How well do first-principles methods describe Ca3Ti2O7 (Cmc21)?

Polarization. Calculations give 16.5 μC/cm² with DFT (r2SCAN). In the lab it is 8 μC/cm² (spontaneous polarisation, Ruddlesden-Popper).

Band gap. Calculations give 2.84 eV with AK13, 4.13 eV with HSE06+D3, 4.06 eV with hybrid DFT (HSE06), 4.71 eV with DD-r2SCANH, 2.31 eV with HLE16, 2.90 eV with r2SCAN+rVV10, 4.46 eV with GW (G0W0@r2SCAN), 2.53 eV with DFT (PBEsol), 2.90 eV with DFT (r2SCAN), 4.63 eV with an optimally tuned hybrid, 4.46 eV with G0W0@r2SCAN, 4.07 eV with HSEsol, 5.10 eV with QSGW with the vertex and 4.77 eV with PBE0. Measurements give 3.94 eV (single crystal, 300 K, optical absorption).